Q: What does r2SCAN+rVV10 give for In2Pb2S3Po2 [P-3m1] (biaxial ε∥ = +0.8%, (0001) plane)?
A: The E_strain is 0.746 meV per atom and the direction-averaged in-plane stress σip (positive for tension) is 0.600 GPa.

Q: What does DFT-r2SCAN give for GdAgS2 [I41md]?
A: The atomic volume is 22 Å3/atom.
When GdAgS2 (P21) is measured, the volume is 22.65 Å³/atom (diffraction).